{"formula": "MgLi2Cl4", "sg": "Pc", "xc": "PBEsol, for one domain at 0 K", "absolute c-axis piezoelectric strain coefficient d33 [pC/N]": 28.7}
{"formula": "AuCu3B4Se8", "sg": "P-4", "xc": "r²SCAN", "enthalpy of formation [eV atom⁻¹]": -0.12}
{"formula": "Be2LaN2", "sg": "P4/mbm", "xc": "r²SCAN", "enthalpy of formation [eV atom⁻¹]": -1.26}
{"formula": "LiNO3", "sg": "R-3c", "xc": "r2SCAN+rVV10", "mean atomic volume [Å³ per atom]": 9.2}
{"formula": "Ba5Sb4", "sg": "Cmce", "xc": "G0W0 from r2SCAN (with r2SCAN's spin-orbit coupling added)", "calculated Eg^dir (G0W0+SOC) [eV]": 1.24, "calculated offset of the smallest direct gap above the band gap in G0W0 with SOC [eV]": 0.32}
{"formula": "K3H2", "sg": "P-3m1", "xc": "rev-vdW-DF2", "net magnetization [μ_B/atom]": 0.00}
{"formula": "ZnPt2Li", "sg": "Fm-3m", "case": "pair: Li Zn", "xc": "PET-MAD scaled to r2SCAN, in a cluster expansion on structures that the potential relaxed and DFT didn't", "order–disorder transition temperature from an MLIP-based cluster expansion scaled to DFT [K]": 561, "onset temperature of the fully disordered phase (DFT-scaled ML-potential cluster expansion) [K]": 602, "degree of antisite disorder at T = 1000 K from an ML-potential cluster expansion rescaled to DFT [%]": 50, "ordering energy ΔE_ord (CE of a machine-learned interatomic potential, with scaling to DFT) [meV per atom]": 22}
{"formula": "MoZrP", "sg": "P-62m", "xc": "a learned potential, quasi-harmonic to first order, on a structure that the potential relaxed and DFT didn't", "αL (directional avg., 300 K, ML potential) [ppm/°C]": 6.6, "MLIP-predicted mean CLTE, 300 K to 1000 K [ppm/°C]": 7.2, "Grüneisen parameter γ at 300 K (MLIP)": 1.77, "thermal pressure coefficient at 300 K from a machine-learning potential [MPa/K]": 4.11, "lattice thermal expansion coefficient (1/a)(da/dT) at 300 K with an ML potential [ppm/°C]": 5.3, "b-axis CTE at 300 K (ML potential) [ppm/°C]": 5.3}
{"formula": "Rb2Te9", "sg": "C2", "xc": "r2SCAN+rVV10", "mean atomic volume [Å³ per atom]": 37.5}
{"formula": "NbCsBr6", "sg": "F-43m", "case": "temperature: 600, doping: 21", "xc": "scattering in proportion to the density of states in r2SCAN with spin-orbit coupling", "S (n-type, 10²¹ cm⁻³, 600 K, 1/τ ∝ DOS) [uV/K]": -140, "Seebeck coefficient at 600 K and a hole concentration of 10²¹ cm⁻³ with a scattering rate proportional to the density of states [uV/K]": 122}
{"formula": "Sc3AsS2", "sg": "Immm", "xc": "r²SCAN", "bandwidth of hyperbolic dispersion [eV]": 0.00, "chroma C*": 10, "lightness L*": 49, "a*": 0.00, "CIE b*": -10, "lowest principal plasma energy [eV]": 5.08}
{"formula": "orthorhombic NiTiSi", "sg": "Pnma", "xc": "GGA-PBE", "transport spin polarisation Pt (negative for minority spin) [%]": 0.0}
{"formula": "B2 ZnSc", "sg": "Pm-3m", "xc": "isotropic Eliashberg theory in PBEsol", "superconducting critical temperature Tc from the isotropic Eliashberg equations [K]": 0.0}
{"formula": "FeCoAc2O6", "sg": "Fm-3m", "xc": "r2SCAN+U", "crystal density [g/cm³]": 9.20, "decomposition energy (negative if stable) [meV per atom]": -3}
{"formula": "hexagonal In2ZnS4", "sg": "P3m1", "xc": "HSE", "calculated band gap [eV]": 1.23, "measured": "In2ZnS4 (phase not stated): band gap = 2.6 eV (single crystal, photoelectric measurements)"}
{"formula": "Pd3KP4", "sg": "P6/mmm", "xc": "r²SCAN", "highest zone-centre vibrational wavenumber excluding the longitudinal-optical (LO) shift [1/cm]": 554, "frequency of the lowest-lying optical mode [1/cm]": 43, "ν(K) for oscillation in unison with its own images [1/cm]": 52}
{"formula": "Pb2GeF8", "sg": "C2/m", "xc": "r²SCAN", "net magnetization [μ_B/atom]": 0.00}
{"formula": "PbPt4PdGe", "sg": "P4/mmm", "xc": "GGA-PBEsol", "ω_log [meV]": 9.4, "product λ⟨ω²⟩ of EPC constant and mean square phonon frequency [meV²]": 16}
{"formula": "Ga2Ru2YB", "sg": "P4/mmm", "xc": "r²SCAN", "enthalpy of formation [eV atom⁻¹]": -0.66}
{"formula": "LiLa2CuO4", "sg": "P4/mmm", "xc": "r²SCAN", "ε(0)": 29.1}
{"formula": "β-TaON", "xc": "r²SCAN", "calculated lowest direct bandgap [eV]": 2.58, "measured": "smallest direct gap = 2.67 eV (powder, optical)"}
{"formula": "Sn2GeS4", "sg": "Cc", "xc": "r²SCAN", "m*e along the lightest axis [m_e]": 1.22, "maximum directional electron effective mass [m_e]": 2.67, "electron DOS mass [m_e]": 2.51, "splitting between the lowest and next conduction bands at the conduction band minimum [eV]": 0.84, "smallest splitting between the lowest and next conduction bands near the conduction band minimum [eV]": 0.35, "smallest principal effective mass of holes [m_e]": 0.61}
{"formula": "ZnHgSiTe4", "sg": "I-4", "xc": "r2SCAN+rVV10", "ε(0)": 13.9}
{"formula": "LiTlC4", "sg": "Immm", "xc": "r2SCAN+rVV10", "flat-surface solar absorptance [%]": 38, "−ε1/ε2 at 633 nm": 3.61, "power reflection coefficient at 633 nm [%]": 64, "633 nm reflectivity contrast between light polarizations [points]": 80}
{"formula": "PdLi3", "sg": "Fm-3m", "xc": "r²SCAN", "r2SCAN electron-phonon resistivity at 300 K in the lowest-resistivity direction [μΩ-cm]": 10.77}
{"formula": "L12 GaFe3", "xc": "r²SCAN", "calculated band gap [eV]": 0.00}
{"formula": "IrLiRb2H6", "sg": "Fm-3m", "xc": "BSE on r2SCAN", "linear dichroism in Li K-edge XAS [Mb]": 0.000, "BSE depth of the lowest-energy Li K-edge XAS peak below the CBM [eV]": 1.1}
{"formula": "Pd3TlH", "sg": "Pm-3m", "xc": "r²SCAN", "enthalpy of formation [eV atom⁻¹]": -0.28}
{"formula": "CsSbF4", "sg": "Pmmn", "xc": "r2SCAN+rVV10", "net magnetization [μ_B/atom]": 0.00}
{"formula": "ZrB2O4F2", "sg": "Amm2", "xc": "HSE06, of the electrons alone, at long wavelengths", "n_max − n_min": 0.287, "RI": 1.521}
{"formula": "Hg3AuCaCs", "sg": "P21/m", "xc": "r²SCAN", "enthalpy of formation [eV atom⁻¹]": -0.45}
{"formula": "Zn2SrP2", "sg": "Pnma", "xc": "r²SCAN", "enthalpy of formation [eV atom⁻¹]": -0.82}